Simulation summary

Crystal  Space group  System  observed  Functional  Remark  Result
Pb<sub>3</sub>HgS<sub>4</sub>  No. 123  -  -  GGA-PBEsol  -  electronic DOS in a window of about ±0.2 eV centered on the Fermi energy 0.105 states/eV per atom
RbTe  No. 189  2 GPa  -  HSE  -  calculated electronic band gap 1.0 eV
dimanganese boride (Mn<sub>2</sub>B)  No. 140  8 GPa  -  GGA-PBEsol  -  electronic DOS in a window of about ±0.2 eV centered on the Fermi energy 0.784 states/eV per atom
alpha′-gallium(III) sulfide  No. 9  -  band gap = 3.4 eV  HSE  -  calculated lowest direct bandgap 3.008 eV; directional harmonic mean hole mass ⟨1/m<sub>h</sub>*⟩⁻¹ 1.023 mₑ
Cs<sub>2</sub>PuO<sub>2</sub>F<sub>4</sub>  No. 12  -  -  PBEsol+SOC  -  max. atomic spin moment m<sub>s</sub> 1.883 Bohr magnetons; largest magnitude of the atomic orbital moment μ<sub>L</sub> 1.728 Bohr magnetons
Ba<sub>3</sub>Al<sub>2</sub>O<sub>6</sub>  No. 139  -  -  r²SCAN  -  volume per atom 15 Å^3/atom
PdCuAuIn  No. 47  3 GPa  -  GGA-PBEsol  -  calculated electronic band gap 0.0 eV
PbHg<sub>3</sub>Te<sub>4</sub>  No. 38  -  -  r²SCAN  -  crystallographic density D<sub>x</sub> 7.093 g/cm^3; avg. NN distance r<sub>NN</sub> 2.892 Å; cell length a 4.702 Å; lattice constant b 9.770 Å; cell parameter along the c axis 13.45 Å; mean distance d<sub>avg</sub> of the 4 nearest atoms from the Pb site 3.097 Å
CrGa<sub>12</sub>  No. 204  -  -  HSE12s  -  volume per atom 16 Å^3/atom
MnAl<sub>2</sub>Ge  No. 63  ↑↓↑↓ spin stacking of (100) planes  -  PBEsol+SOC  -  calculated electronic band gap 0.0 eV
calcium selenite (CaSeO<sub>3</sub>)  No. 14  +1.5% (010) biaxial strain, out-of-plane dimension fixed  -  r²SCANh  -  calculated electronic band gap 5.5 eV
Ti<sub>4</sub>NbCo<sub>5</sub>  No. 123  -  -  PBEsol+DMFT  -  maximum dynamically screened moment of a d shell in the paramagnetic state 0.428 Bohr magnetons; instantaneous d-shell moment (maximum over sites) 1.750 Bohr magnetons; quasiparticle mass enhancement 1.498
N-niobium pentoxide  -  -2.4% equibiaxial strain in (001)  unstrained Nb2O5 (C2/c): volume = 11.91 Å³/atom (diffraction)  r²SCAN  doubtful: the cell isn't fully relaxed  volume per atom 14 Å^3/atom
C  R-3m  +1% uniaxial strain along [0001]  unstrained C (diamond): band gap = 5.5 eV (indirect, CVD diamond, EELS)  LDA (VWN)  -  calculated electronic band gap 0.0 eV
Co<sub>2</sub>Pt<sub>3</sub>Ni<sub>2</sub>  No. 107  -  -  LDA  doubtful: it includes the strain energy of another functional's geometry  E<sub>form</sub> 0.0 eV/atom
Cs<sub>2</sub>SH<sub>2</sub>Br<sub>4</sub>  No. 139  -  -  GGA-PBEsol  doubtful: two programs disagree under PBEsol  directional harmonic mean hole mass ⟨1/m<sub>h</sub>*⟩⁻¹ 2.172 mₑ
ordered AuAl<sub>0.5</sub>In<sub>0.5</sub>S<sub>2</sub>  No. 17  -  -  GGA-PBEsol  -  E<sub>form</sub> -0.4 eV/atom
Sc2MnTeO8  Cmmm  spins alternating (001) planes  -  HSE  -  strong-absorption edge at α = 10 × 10⁴ cm⁻¹ 3.608 eV; optical reflectivity at a wavelength of 589 nm 15.07 %; index of refraction at 589 nm 2.269; extinction coefficient κ (λ = 589 nm) 0.000; index of refraction at 193 nm 2.107; extinction coefficient κ (λ = 193 nm) 0.941
Cs<sub>3</sub>NbO<sub>4</sub>  No. 44  +0.75% equibiaxial strain in (001)  -  GGA-PBEsol  -  volume per atom 26 Å^3/atom
HfPt<sub>2</sub>S<sub>3</sub>Se<sub>3</sub>  No. 156  -  -  r²SCAN+D3(BJ)  -  calculated lowest direct bandgap 1.084 eV
HfPdCdAl  No. 216  -  -  HSE  -  calculated electronic band gap 0.0 eV
ordered Ba<sub>0.5</sub>Sr<sub>0.5</sub>FeO<sub>3</sub>  No. 123  shear strain of +4.5% between the [001] and [100] directions  -  vdW-DF  -  magnetic moment 0.7 μ_B/atom
AlAsSiS  No. 156  +0.5% equibiaxial strain in (0001)  -  rMGGAC  -  electron effective mass m* 0.60 mₑ
ordered Ge<sub>0.2</sub>Sn<sub>0.8</sub>S<sub>1.4</sub>Se<sub>0.6</sub>  No. 156  constrained to the ZrSn<sub>4</sub>S<sub>7</sub>Se<sub>3</sub> lattice  -  GW (G₀W₀@HSE06)  -  calculated electronic band gap 1.1 eV